DFT results

| Crystal | Symmetry | System | Theory | Remark | Mean atomic volume [A^3/atom] | measured |
|---|---|---|---|---|---|---|
| CoPtFeMn | Pmmm | biaxially strained by +1% in the (100) plane | GGA-PBE | - | 12.8 | - |
| Pb3C2Ge | P3m1 | pressure: 3 GPa | MACE-MPA-0 (machine-learned potential) | - | 21.7 | - |
| WNi3Li4O8 | R-3m | - | PBE+U | - | 9.4 | - |
| NiPdPtFe | P2/m | - | PET-OMat-S (machine-learned potential) | - | 13.1 | - |
| LaSbAl2O6 | R32 | - | GGA-PBE | - | 11.0 | - |
| Al3NAs2 | I-4m2 | - | SevenNet-l3i5 (machine-learned potential) | doubtful: it relaxed to a cell whose proportions differ from the given one's by over 8% | 18.2 | - |
| LiCrO2 | C2/m | - | rigid-ion Morse (force field) | doubtful: it relaxed to a cell whose proportions differ from the given one's by over 8% | 8.8 | LiCrO2 (R-3m): volume = 8.76 Å³/atom (diffraction) |
| trigonal Te | P3121 | - | r²SCAN+D3(BJ)-ATM | - | 34.7 | volume = 33.77 Å³/atom (diffraction) |
| AlGa2P3 | Imm2 | - | PET-OMat-S (machine-learned potential) | - | 20.9 | - |
| Ga3Co14Tb2 | R3m | - | GGA-PBE | - | 13.1 | - |
| GaInY6N8 | C2/m | - | PET-OMAD-S (machine-learned potential) | - | 13.4 | - |
| 2H-NbS2 | P6_3/mmc | - | rev-vdW-DF2 | - | 19.6 | - |
| Ga2La | P6/mmm | - | MACE-MPA-0 (machine-learned potential) | - | 24.2 | volume = 23.71 Å³/atom (diffraction) |
| ordered Ta0.2Nb0.8N | Cm | biaxially strained by +3% in the (001) plane | PET-MAD-S 1.6 (machine-learned potential) | - | 11.4 | - |
| Al2NP | P3m1 | - | GGA-PBEsol | - | 14.9 | - |
| ScB7N8 | Cm | under uniaxial strain of +1% in the [010] direction | GFN1-xTB (tight binding) | - | 9.1 | - |
| ZrSc2BaO6 | P4/mmm | - | PET-OMat-S (machine-learned potential) | - | 13.3 | - |
| Bi2GaAu | P3m1 | - | GGA-PBE | - | 33.1 | - |
| SnHgPb4S6 | P-3m1 | - | GGA-PBE | - | 25.8 | - |
| Hg2SeTe | P3m1 | +3% uniaxial strain along [11-20] | Stillinger-Weber (force field) | - | 31.1 | - |
| ordered Sn0.5Ge0.5O2 | Pmn2_1 | - | rigid-ion Morse (force field) | - | 10.6 | - |
| Mg3AsBi | Cmme | at 4 GPa | PET-OMat-S (machine-learned potential) | doubtful: it relaxed to a cell whose proportions differ from the given one's by over 8% | 25.0 | - |
| PbTlI3 | Pm-3m | pressure: 6 GPa | GGA-PBE | - | 40.5 | PbTlI3 (Cmcm) at ambient pressure: volume = 40.81 Å³/atom (diffraction) |
| Pd2Te2SeS | P3m1 | P3m1 configuration, 50% heteroatomic pairs | DFT-LDA | - | 20.1 | - |